Calculations on double perovskite Cs<sub>2</sub>NaBiCl<sub>6</sub> with DFT-PBEsol yield a lattice constant a of 10.809 Å. When it is measured, a = 10.839 Å (cubic double perovskite, single crystal, 300 K, X-ray diffraction). Calculations on Zr5Sn3 (P63/mcm) with vdW-DF-cx yield a lattice constant a of 8.452 Å and a lattice constant c of 5.734 Å. Measurements on it find a = 8.461 Å (Mn5Si3 type).